Simulation summary

Sr2ZnNAs (P21/m), (010) surface, 6.0 Å film | DFT (r2SCAN) | γ_surf: 1.03 J m⁻²
YPt₆B₂ (P3̄1m), Cl substitutional on B, 1 out of 6 | DFT (r2SCAN) | ΔE_sub: 0.98 eV
In₄Al₃P₇ (R3m), neutral O at an interstitial site, 42-atom host supercell | DFT (r2SCAN) | maximum atomic displacement in the host lattice: 0.404 Å
(110)-oriented ordered Mg₀.₅Cd₀.₅S₀.₅Se₀.₅ surface (P4/mmm), 16.3 Å thick layer | vdW-DF3-opt1 | DOS within ~0.2 eV of E_F: 0.102 states/eV per atom
Sr₂Pd₄AuGa₃ (P4̄m2), Zn substitutional on Ga (5-fold site), doped with 16.7% zinc | DFT (PBEsol) | DOS within ~0.4 eV of E_F: 0.444 states/eV per atom
Sr₂IrAuIn₄ (Amm2), neutral In-on-Au antisite defect, 32-atom cell, chemical potentials of the pure elements | optB88-vdW (remark: doubtful: it includes the strain energy of another functional's geometry) | formation energy E_f: 0.92 eV
TiNbSb (P4/nmm) | DFT (r2SCAN) | formation energy per atom: -0.36 eV/atom
HfNb2TiO8 (Imm2) | MACE-MPA-0 (machine-learned potential) | formation energy per atom: -2.99 eV/atom
YZr₃Al₈ (P3m1) | rev-vdW-DF2 (remark: doubtful: it includes the strain energy of another functional's geometry) | formation energy per atom: -0.54 eV/atom
(100)-oriented CaMnAsH surface (P4/nmm), 5.7 Å thick layer | hybrid DFT (HSE06) (remark: doubtful) | electron work function: 2.96 eV
CoAl (P2₁3) | HSEsol | V/N: 11.4 Å3/atom
SrPbCuO₂F₂ (Cmcm) | SevenNet-l3i5 (machine-learned potential) | bulk modulus: 91 GPa
Pb3SSeTe (C2/m), (100) surface, 6.5 Å film | hybrid DFT (HSE06) | EA: 4.20 eV
PtNi₆Ge (P6̄m2), neutral Ni vacancy defect (site 1 of 2), 24-atom host supercell | DFT (r2SCAN) | average outward movement of the atoms coordinating the defect site: -0.024 Å | maximum atomic displacement in the host lattice: 0.047 Å
ordered Cd₀.₂₅Zn₀.₇₅O (I4̄2m) | DFT (PBEsol) | Voigt–Reuss–Hill shear modulus: 31.87 GPa | VRH-averaged elastic modulus E: 88.58 GPa | elastic stiffness c11: 157.5 GPa | elastic stiffness c12: 124.1 GPa | elastic stiffness c13: 123.2 GPa
RuO2 (C2/m), (110) surface, 9.0 Å film | DFT (r2SCAN) | calculated band gap E_g: 0.00 eV; vs expt.: bulk RuO2 (P42/mnm): band gap 0 eV (a metal, no gap)